Relaxed structures from a DFT study of Se on Sb's site in AlSb (F-43m)

They can include metastable forms and reference structures, such as a clean host or a free molecule. Learned potentials proposed many of the starting structures, and made any amorphous part.

A periodic cell (Al27Sb26Se, net moment 1 μB), relaxed in r2SCAN+rVV10:
54
Lattice="9.2372 0 -9.2372 0 9.2372 -9.2372 9.2372 9.2372 0" pbc="T T T"
Al 9.287 9.275 -18.436
Sb 13.832 13.841 -16.952
Se 10.793 10.772 -16.941
Sb 16.956 16.965 -16.936
Al 6.166 9.249 -15.384
Al 12.276 9.273 -15.447
Al 9.236 12.237 -15.402
Al 15.392 12.334 -15.4
Al 12.319 15.395 -15.396
Sb 10.772 7.728 -13.88
Sb 13.832 10.797 -13.873
Sb 10.768 13.843 -13.878
Sb 16.937 13.87 -13.855
Sb 13.86 16.939 -13.857
Sb 7.691 10.798 -13.849
Al 9.241 3.091 -12.313
Al 6.16 6.167 -12.311
Al 12.314 6.166 -12.321
Al 3.093 9.248 -12.317
Al 15.391 9.238 -12.318
Al 9.227 9.251 -12.321
Al 12.308 12.332 -12.311
Sb 10.791 4.607 -10.761
Sb 7.705 7.703 -10.774
Sb 13.849 7.71 -10.776
Sb 4.626 10.792 -10.785
Sb 10.772 10.783 -10.777
Sb 16.95 10.79 -10.754
Sb 7.69 13.868 -10.784
Sb 13.863 13.862 -10.772
Sb 10.79 16.956 -10.762
Al 6.161 3.089 -9.221
Al 9.236 6.151 -9.233
Al 15.391 6.165 -9.242
Al 6.158 9.249 -9.246
Al 12.309 9.244 -9.23
Al 3.072 12.235 -9.242
Al 9.225 12.322 -9.246
Al 12.315 15.388 -9.232
Sb 7.713 4.605 -7.677
Sb 4.601 7.721 -7.707
Sb 10.771 7.701 -7.692
Sb 7.692 10.789 -7.696
Sb 13.858 10.779 -7.692
Sb 10.769 13.85 -7.699
Al 0.002 6.162 -6.163
Al 6.149 6.161 -6.157
Al 9.23 9.243 -6.159
Al 12.311 12.312 -6.155
Sb 4.609 4.624 -4.623
Sb 7.691 7.703 -4.621
Sb 10.769 10.778 -4.612
Al 6.151 3.081 -3.083
Al 9.233 6.162 -3.082
